According to PET-OMAD-S (machine-learned potential), orthorhombic Ti3CN2 (Immm) has a volume per atom of 9.5 Å³/atom.
According to DFT-PBE, cubic Sc6In2CN (Fm-3m) has a volume per atom of 18.4 Å³/atom.
According to vdW-DF, orthorhombic PdNiSi2 (Pmn21) has a volume per atom of 14.5 Å³/atom.
According to DFT-PBE, NaLiPtH4 (I-4m2) has a volume per atom of 11.6 Å³/atom.
Experimentally, CdCr2Se4 (Fd-3m) has a volume of 22.12 Å³/atom (diffraction). According to LAK, spinel CdCr2Se4 (Fd-3m) has a volume per atom of 23.7 Å³/atom.
Experiment gives LiSn (P2/m) a volume of 20.53 Å³/atom (diffraction). At the DFT-PBE level, LiSn (P2/m) shows a volume per atom of 20.8 Å³/atom.
According to SevenNet-0 (machine-learned potential), tetragonal Cs2PbCdBr6 (P4/mmm) has a volume per atom of 39.5 Å³/atom.
According to PET-MAD-S 1.6+D3(BJ) (machine-learned potential), orthorhombic Cd2HgSTe2 (Imm2) has a volume per atom of 31.3 Å³/atom.
According to DFT-PBEsol, Heusler Co2NiGe (Fm-3m) has a volume per atom of 11.0 Å³/atom.
Measurements on InAs (F-43m) find a volume of 27.79 Å³/atom (diffraction). At the PBEsol+D3 level, wurtzite InAs (P63mc) shows a volume per atom of 28.2 Å³/atom.
At the MACE-MPA-0+D3(BJ) (machine-learned potential) level, monoclinic ZrSnGe4Si2O16 (Cm) shows a volume per atom of 9.9 Å³/atom.
At the DFT-PBE level, orthorhombic Si4Sn3Ge (Fmm2) shows a volume per atom of 26.2 Å³/atom.
At the DFT-PBE level, monoclinic MgPb4SnS6 (P2/m) shows a volume per atom of 25.2 Å³/atom.
Experiment gives Li2PdO2 (Immm) a volume of 10.41 Å³/atom (diffraction). According to DFT-PBE, orthorhombic Li2PdO2 (Immm) has a volume per atom of 10.8 Å³/atom.
At the DFT (LDA) level, monoclinic MgCdZn6O8 (Cm) shows a volume per atom of 12.0 Å³/atom.
According to rev-vdW-DF2, tetragonal MnFeSe2 (P-4m2) has a volume per atom of 18.1 Å³/atom.